LC-ωPBE run on MnPdO4 (P21/c) finished: computed maximum gap around the Fermi energy = 6.608 eV, computed HOMO-LUMO gap = 6.608 eV, largest on-site spin moment = 2.827 μ_B
HSE06 hybrid DFT run on Mg2CdZn5O8 (R3m), neutral oxygen vacancy (site 8 of 8), 48-site supercell finished: computed maximum gap around the Fermi energy = 2.117 eV, computed HOMO-LUMO gap = 2.117 eV
HSE06 hybrid DFT run on layered hexagonal MgMoN2 finished: computed maximum gap around the Fermi energy = 1.260 eV, computed HOMO-LUMO gap = 1.260 eV
TASK run on B4P2AsSb (Pmm2), substitutional germanium impurity at the boron site (next to 2 P and 2 Sb), 1 out of 16 finished: computed maximum gap around the Fermi energy = 0.319 eV, computed HOMO-LUMO gap = 0.000 eV
HSE06+D3(BJ) run on WMoS4 (P-6m2), neutral antisite sulfur on the tungsten sublattice, 24-site supercell (remark: doubtful) finished: computed maximum gap around the Fermi energy = 0.351 eV; vs experimental value: undoped WMoS4 (alloy, P63/mmc): band gap = 1.4 eV (photoluminescence at ambient conditions)
HSE06 hybrid DFT run on rutile (titanium(IV) oxide) finished: computed maximum gap around the Fermi energy = 3.441 eV, computed HOMO-LUMO gap = 3.441 eV; vs experimental value: band gap = 3.05 eV (rutile)
GW (G0W0 from PBE) run on K2NaLiTe2 (P-4m2) finished: computed maximum gap around the Fermi energy = 3.545 eV, computed HOMO-LUMO gap = 3.545 eV
HSE06 hybrid DFT run on BiInO3 (bismuth indate) (Pnma), substitutional cadmium impurity at the bismuth site, 1 out of 8 finished: computed maximum gap around the Fermi energy = 2.551 eV, computed HOMO-LUMO gap = 1.009 eV, total magnetization of the cell = 1 μ_B, largest on-site spin moment = 0.205 μ_B